First-principles data

rock-salt TlBr (space group No. 225) by PBEsol → mean atomic volume 35.0 Å³/atom [lab value: TlBr (Pm-3m): volume = 31.52 Å³/atom (diffraction)]
Ti2ZrMoSi4 (space group No. 12) by MACE-MPA-0 (machine-learned potential) → mean atomic volume 16.0 Å³/atom
Sr2TiMnO6 (space group No. 123), at 4 GPa by PBE (remark: not the ground state) → mean atomic volume 11.5 Å³/atom
Ti2Nb2CoRu3 (space group No. 69), (100)-plane biaxial strain: -2.25% by PBEsol (remark: doubtful) → mean atomic volume 14.3 Å³/atom
CaZrCo4Si4 (space group C2/m), -0.75% uniaxial strain along [010] by PET-OMat-S (machine-learned potential) → mean atomic volume 14.1 Å³/atom
SrMnCO2 (space group No. 47), +1% strain applied along the [100] axis by PBEsol → mean atomic volume 11.4 Å³/atom
GeO2 (space group C2/c), -0.5% biaxial strain in the (001) plane by PET-OMAD-S (machine-learned potential) → mean atomic volume 15.7 Å³/atom [lab value: unstrained GeO2 (P42/mnm): volume = 9.23 Å³/atom (diffraction)]
LaPdGa2 (space group No. 65) by PET-OMAD-S (machine-learned potential) → mean atomic volume 20.7 Å³/atom
hexagonal WO3 (space group No. 191) by PET-OMat-S (machine-learned potential) → mean atomic volume 15.7 Å³/atom [lab value: volume = 14.99 Å³/atom (diffraction)]
rock-salt SnS by PET-OMAD-S (machine-learned potential) → mean atomic volume 23.6 Å³/atom [lab value: volume = 24.39 Å³/atom (diffraction)]
TaReSi (space group No. 46), (100)-plane biaxial strain: +1.5% by r2SCAN → mean atomic volume 15.1 Å³/atom
Mo8N5 (space group No. 115) by r2SCAN → mean atomic volume 11.5 Å³/atom
LaAgTa2O7 (space group I-4m2), -1% uniaxial strain along [110] by PET-OMat-S (machine-learned potential) → mean atomic volume 15.1 Å³/atom
GeSi7 (space group P-43m) by SevenNet-0 (machine-learned potential) → mean atomic volume 20.7 Å³/atom
Sr6GaN5 (space group P63/mcm), +3% biaxial strain in the (0001) plane by SevenNet-l3i5+D3(BJ) (machine-learned potential) → mean atomic volume 21.6 Å³/atom [lab value: unstrained Sr6GaN5 (P63/mcm): volume = 20.85 Å³/atom (173 K, diffraction)]
VSe2 (space group No. 164) by LDA (remark: not the ground state) → mean atomic volume 18.1 Å³/atom